First-principles data

## Pb3HfTi2O9 (space group Cmmm)
DFT-PBEsol results
volume per atom: 12.7 Å³ per atom

## HZO (HfZrO4) (space group Cmmm), +1.5% biaxial strain in the (001) plane
SevenNet-l3i5 (machine-learned potential) results
volume per atom: 13.3 Å³ per atom

## rock-salt nickel(II) oxide
DFT-r2SCAN results
remark: not the ground state; doubtful
volume per atom: 9.2 Å³ per atom
experiment: volume = 9.11 Å³/atom (diffraction)

## Nb4Co7Cu (space group P2/m), +1% uniaxial strain along [001]
DFT-PBE results
volume per atom: 12.8 Å³ per atom